Computed values

formula & space group & method & V/N [Å^3/atom] & experiment \\
\hline
Li2MnSiO4 & Pc & DFT (PBE) & 10.9 & Li2MnSiO4 (Pmn21): volume = 10.52 Å³/atom (295 K, diffraction) \\
As$_{3}$Na$_{2}$RbZn$_{3}$ & #193 & r2SCAN meta-GGA & 24.5 & - \\